compound, symmetry, functional, result, observed
rock salt lithium bromide, -, DFT-LDA, Poisson's ratio (Voigt–Reuss–Hill average) 0.231; polycrystalline P-wave velocity 4.038 km s⁻¹; v_t (polycrystal) 2.390 km s⁻¹; Debye temperature derived from elastic moduli 296.9 K, "Poisson's ratio = 0.253 (rock salt, 295 K, Hill average of single-crystal elastic constants, ultrasonic pulse), longitudinal speed of sound = 3.624 km/s (rock salt, 295 K, Hill average of single-crystal elastic constants, ultrasonic pulse), transverse speed of sound = 2.072 km/s (isotropic speed), Debye temperature = 245 K"
TaRuRhCu, Pmmm, DFT (PBEsol), Poisson's ratio (Voigt–Reuss–Hill average) 0.317; polycrystalline P-wave velocity 5.495 km s⁻¹; v_t (polycrystal) 2.847 km s⁻¹; Debye temperature derived from elastic moduli 395.4 K, -
CsCl-type ScAl, -, r2SCAN meta-GGA, Poisson's ratio (Voigt–Reuss–Hill average) 0.257, -
NaCl (sodium chloride), -, DFT-LDA, Poisson's ratio (Voigt–Reuss–Hill average) 0.267; polycrystalline P-wave velocity 4.858 km s⁻¹; v_t (polycrystal) 2.740 km s⁻¹; Debye temperature derived from elastic moduli 331.9 K, "Poisson's ratio = 0.25 (cubic, polycrystal, 293 K), longitudinal speed of sound = 4.539 km/s (rock salt, 295 K, Hill average of measured single-crystal constants, ultrasonic pulse), transverse speed of sound = 2.58 km/s (halite, 298 K, isotropic average from elastic moduli), Debye temperature = 278 K (NaCl structure, 298 K, from Debye-Waller factors, X-ray/neutron diffraction or Mossbauer)"
Sc₂C (discandium carbide), "Fd-3m, no. 227", r2SCAN meta-GGA, Poisson's ratio (Voigt–Reuss–Hill average) 0.238; polycrystalline P-wave velocity 7.197 km s⁻¹; v_t (polycrystal) 4.222 km s⁻¹; Debye temperature derived from elastic moduli 534.2 K, -
YAl, Pm-3m, DFT (PBEsol), Poisson's ratio (Voigt–Reuss–Hill average) 0.259, -
Zr₆PtIn, "Pm-3, no. 200", HSE12, Poisson's ratio (Voigt–Reuss–Hill average) 0.308; polycrystalline P-wave velocity 4.775 km s⁻¹; v_t (polycrystal) 2.513 km s⁻¹; Debye temperature derived from elastic moduli 302.3 K, -
L12 ZrPt₃, -, r2SCAN meta-GGA, Poisson's ratio (Voigt–Reuss–Hill average) 0.300; polycrystalline P-wave velocity 4.772 km s⁻¹; v_t (polycrystal) 2.551 km s⁻¹; Debye temperature derived from elastic moduli 334.6 K, -
ReSSe, "F-43m, no. 216", MACE-MPA-0 (machine-learned potential), Poisson's ratio (Voigt–Reuss–Hill average) 0.300; polycrystalline P-wave velocity 4.311 km s⁻¹; v_t (polycrystal) 2.305 km s⁻¹; Debye temperature derived from elastic moduli 285.2 K, -
Nb₆VAl, "Pm-3, no. 200", DFT (PBEsol), Poisson's ratio (Voigt–Reuss–Hill average) 0.327; polycrystalline P-wave velocity 5.912 km s⁻¹; v_t (polycrystal) 2.999 km s⁻¹; Debye temperature derived from elastic moduli 390.4 K, -
Sc₆TaSbO₂, "Fm-3m, no. 225", DFT (PBEsol), Poisson's ratio (Voigt–Reuss–Hill average) 0.299; polycrystalline P-wave velocity 5.556 km s⁻¹; v_t (polycrystal) 2.975 km s⁻¹; Debye temperature derived from elastic moduli 385.7 K, -
Ti₆ZnSn, "Pm-3, no. 200", HSEsol, Poisson's ratio (Voigt–Reuss–Hill average) 0.266; polycrystalline P-wave velocity 6.159 km s⁻¹; v_t (polycrystal) 3.477 km s⁻¹; Debye temperature derived from elastic moduli 452.8 K, -
Hf₃TaN, "Pm-3m, no. 221", DFT (PBEsol), Poisson's ratio (Voigt–Reuss–Hill average) 0.259; polycrystalline P-wave velocity 4.745 km s⁻¹; v_t (polycrystal) 2.705 km s⁻¹; Debye temperature derived from elastic moduli 347.5 K, -
Na₃SH, "Pm-3m, no. 221", DFT-LDA, Poisson's ratio (Voigt–Reuss–Hill average) 0.202; polycrystalline P-wave velocity 5.826 km s⁻¹; v_t (polycrystal) 3.562 km s⁻¹; Debye temperature derived from elastic moduli 464.9 K, -
RbKS, "F-43m, no. 216", DFT (PBEsol), Poisson's ratio (Voigt–Reuss–Hill average) 0.306; polycrystalline P-wave velocity 3.508 km s⁻¹; v_t (polycrystal) 1.854 km s⁻¹; Debye temperature derived from elastic moduli 188.2 K, -
Sc₆Al₂NO, "Fm-3m, no. 225", DFT (PBEsol), Poisson's ratio (Voigt–Reuss–Hill average) 0.198; polycrystalline P-wave velocity 7.986 km s⁻¹; v_t (polycrystal) 4.903 km s⁻¹; Debye temperature derived from elastic moduli 632.8 K, -
Mn3Mo, Immm, DFT (PBEsol), Poisson's ratio (Voigt–Reuss–Hill average) 0.360; polycrystalline P-wave velocity 6.223 km s⁻¹; v_t (polycrystal) 2.908 km s⁻¹; Debye temperature derived from elastic moduli 426.6 K, -
Lu₆In₂O, "Fm-3m, no. 225", DFT (PBEsol), Poisson's ratio (Voigt–Reuss–Hill average) 0.253; polycrystalline P-wave velocity 3.508 km s⁻¹; v_t (polycrystal) 2.018 km s⁻¹; Debye temperature derived from elastic moduli 236.9 K, -
TiAgCu₄, "F-43m, no. 216", DFT (PBEsol), Poisson's ratio (Voigt–Reuss–Hill average) 0.304; polycrystalline P-wave velocity 5.376 km s⁻¹; v_t (polycrystal) 2.855 km s⁻¹; Debye temperature derived from elastic moduli 404.5 K, -
Nb3Ni, Pm-3n, r2SCAN meta-GGA, Poisson's ratio (Voigt–Reuss–Hill average) 0.308; polycrystalline P-wave velocity 5.941 km s⁻¹; v_t (polycrystal) 3.126 km s⁻¹; Debye temperature derived from elastic moduli 410.8 K, -
antiperovskite La3InO, Pm-3m, DFT (PBEsol), Poisson's ratio (Voigt–Reuss–Hill average) 0.268; polycrystalline P-wave velocity 4.184 km s⁻¹; v_t (polycrystal) 2.356 km s⁻¹; Debye temperature derived from elastic moduli 266.3 K, -
Ba₂SrSc, "Pmmm, no. 47", DFT (PBEsol), Poisson's ratio (Voigt–Reuss–Hill average) 0.228; polycrystalline P-wave velocity 2.707 km s⁻¹; v_t (polycrystal) 1.608 km s⁻¹; Debye temperature derived from elastic moduli 150.8 K, -
ScMnCo₄, "F-43m, no. 216", MACE-MPA-0 (machine-learned potential), Poisson's ratio (Voigt–Reuss–Hill average) 0.309; polycrystalline P-wave velocity 5.236 km s⁻¹; v_t (polycrystal) 2.753 km s⁻¹; Debye temperature derived from elastic moduli 389.0 K, -
ZrP, Fm-3m, PET-OMAD-S (machine-learned potential), Poisson's ratio (Voigt–Reuss–Hill average) 0.313; polycrystalline P-wave velocity 6.197 km s⁻¹; v_t (polycrystal) 3.233 km s⁻¹; Debye temperature derived from elastic moduli 411.6 K, -